First-principles data

compound & symmetry & case & functional & remark & result & expt. \\
\hline
ScCr8Ti7F48 & P-1 & - & r2SCAN+U & the magnetic order is undecided & highest magnetic moment on any atom 2.44 μ_B; saturation magnetization 0.07 T & - \\
Sc3Ni2In4 & P-6 & - & r²SCAN & - & total magnetic moment per atom 0.0 μB/atom & - \\
orpiment (arsenic(III) sulfide) & P21/c & - & r2SCAN+rVV10 & - & bulk modulus K 21 GPa & bulk modulus = 13.3 GPa (monoclinic alpha (orpiment), 300 K, high-pressure powder XRD) \\
W3Si4 & I4mm & - & r²SCAN & - & total magnetic moment per atom 0.0 μB/atom & - \\
MgAlSi & Pnma & (210) surface & r²SCAN & - & work function 4.2 eV & - \\
Ca2LaAgF8 & I4/mmm & - & r²SCAN & - & bulk modulus K 83 GPa & - \\
Sr16Ni15IrO48 & Cm & (20-1) surface & r²SCAN & - & surface energy 0.8 J/m2 & - \\
Sc5As4Te & Immm & (105) surface & r2SCAN+rVV10 & - & work function 3.8 eV & - \\
ordered Cd0.875Zn0.125Te & F-43m & substitutional potassium impurity at the cadmium site (KCd) & the study of a defect (r2SCAN+rVV10, against HSE06's band edges, with one trapped carrier's self-interaction removed) & - & E_form (mid-gap Fermi level, growth conditions favoring the defect) 1.50 eV; defect formation energy E_f (most stable site, E_F at mid-gap, growth conditions favoring the defect) 1.50 eV & - \\
CaPbAl4O8 & Imm2 & (011) surface & r²SCAN & - & surface energy 1.4 J/m2 & - \\
HfGeTe4 & Cmc21 & - & HSE06+D3 & - & computed electronic band gap 0.6 eV & band gap = 0.6 eV (UV-vis-NIR absorption) \\
Bi3Al5O12 & Ia-3d & - & r²SCAN & - & average volume per atom 12 A^3/atom & - \\
HfWTc2 & Fm-3m & - & r²SCAN & - & ΔH_f -0.4 eV atom⁻¹ & - \\
thulium pentaphosphide & P21/m & - & r2SCAN+rVV10 & - & ΔH_f -0.6 eV atom⁻¹ & - \\
Er2Ti2O7 & Fd-3m & - & r2SCAN+rVV10 & - & ΔH_f -3.7 eV atom⁻¹ & - \\
ThNi2In & Pmma & (001) surface & r²SCAN & on (001), next to In and Th & adsorption energy ΔE_ads of H2O dissociated into neighboring fragments, calculated with r2SCAN -1.36 eV & - \\